Calculations on TaNbV2O6 (R3) with r2SCAN yield a magnetic moment per atom of 0.40 μ_B/atom. Calculations on CuSc3O (Cmcm, No. 63) with SOGGA (remark: doubtful: it includes the strain energy of another functional's geometry) yield a formation energy of -1.35 eV atom⁻¹. With HSE06, we obtain for HgMgS2 (Cm, No. 8) (-2% biaxial strain in the (001) plane) a calculated E_g^dir of 2.080 eV, a strain energy of 4.277 meV atom⁻¹ and a mean in-plane stress (negative in compression) of -1.415 GPa. With r2SCAN+D3(BJ), we obtain for S (I4/mmm, No. 139) (at 1 GPa) (remark: without LO-TO splitting) a highest phonon wavenumber at q = 0 (without LO–TO splitting) of 753 cm⁻¹. Measurements on S (Fddd) at ambient pressure find a highest zone-centre phonon of 476.8 cm⁻¹ (vibrational spectroscopy below 20 K). With PBEsol+DMFT, we obtain for CdPdMnTi (Pmmm, No. 47) (-1.5% biaxial strain in the (010) plane) a largest persistent d-electron local moment in the paramagnet of 1.908 Bohr magnetons, a largest unscreened (instantaneous) d-shell local moment of 2.668 Bohr magnetons and a quasiparticle mass enhancement of 3.121. Calculations on CCl4 (Fdd2, No. 43) with GLLB-SC yield an average electron effective mass of 2.02 m₀. Calculations on CrLi2Br4 (C2/m, No. 12) (+0.8% biaxial strain in the (010) plane) with PBEsol yield a magnetic moment per atom of 0.00 μ_B/atom. With vdW-DF2, we obtain for Re4Se5Te3 (P3m1) (remark: doubtful: it includes the strain energy of another functional's geometry) a formation energy of 0.32 eV atom⁻¹. Calculations on Sn4SSeTe2 (Cmmm, No. 65) with r2SCAN yield a mean atomic volume of 29.3 Å³/atom. With r2SCAN, we obtain for orthorhombic Ni4B3 (at 9 GPa) a calculated E_g of 0.00 eV. With r2SCAN, we obtain for In2SnSe2Te2 (Imm2, No. 44) a volumetric mass density of 6.163 g/cc, a mean NN distance of 2.785 Å, a lattice constant a of 5.893 Å, a length of lattice vector b of 6.075 Å, a unit-cell parameter c of 11.46 Å and a mean distance between the In site and its first-shell neighbors of 2.903 Å. With PET-MAD-S 1.6 (machine-learned potential), we obtain for SnZnBeGeP4 (Aem2, No. 39) a formation energy of -0.25 eV atom⁻¹. With AM05, we obtain for Co2YSi2 (I4/mmm, No. 139) a mean atomic volume of 14.2 Å³/atom. Calculations on P (R-3m) (-1.2% uniaxial strain along [0001]) with LDA yield a mean atomic volume of 21.7 Å³/atom. When unstrained P (Cmce) is measured, the volume is 19.03 Å³/atom (293 K, diffraction). With PBEsol, we obtain for ZrSc5AlAs2 (Amm2) a density of states within about 0.2 eV of the Fermi energy of 1.298 states/eV per atom. Calculations on SnIn2MnO6 (R3, No. 146) (+1.5% biaxial strain in the (10-10) plane) with r2SCAN yield a largest on-site spin moment of 4.533 Bohr magnetons, a strain energy of 3.963 meV atom⁻¹ and a mean in-plane stress (negative in compression) of 3.526 GPa. With PBEsol, we obtain for HfV2SiC4 (P3m1) (at 4 GPa) a mean atomic volume of 11.6 Å³/atom. With r2SCAN+rVV10, we obtain for IrTaO4 (P2/c) a calculated E_g^dir of 1.089 eV. With GW (G₀W₀@PBEsol), we obtain for LiAgAl2Sn2Se8 (Imm2) (+1% uniaxial strain along [001]) a calculated E_g^dir of 0.641 eV and a median energy of optical excitations of 4.989 eV. Calculations on Ti3NbC2N2 (R3m) with r2SCAN yield a lattice constant a of 3.060 Å, a unit-cell parameter c of 29.96 Å, a volumetric mass density of 5.917 g/cc, a mean NN distance of 2.143 Å, a min. Nb–1NN distance of 2.182 Å and a maximum distance from Nb to its first-shell neighbors of 2.228 Å. Calculations on Bi2HgAgSr2 (P3m1, No. 156) (-0.75% biaxial strain in the (0001) plane) with r2SCAN yield a density of states within about 0.4 eV of the Fermi energy of 0.216 states/eV per atom, a strain energy of 0.985 meV atom⁻¹ and a mean in-plane stress (negative in compression) of -0.684 GPa. Calculations on AgCrTi2 (P4/mmm, No. 123) with PBEsol yield a bulk elastic modulus of 140 GPa. Calculations on V3C (Cmcm, No. 63) with optB86b-vdW yield a density of states within about 0.2 eV of the Fermi energy of 0.543 states/eV per atom. With PET-OMat-S (machine-learned potential), we obtain for Sr6TeS4Se (C2/m) (at 2 GPa) a mean atomic volume of 28.8 Å³/atom.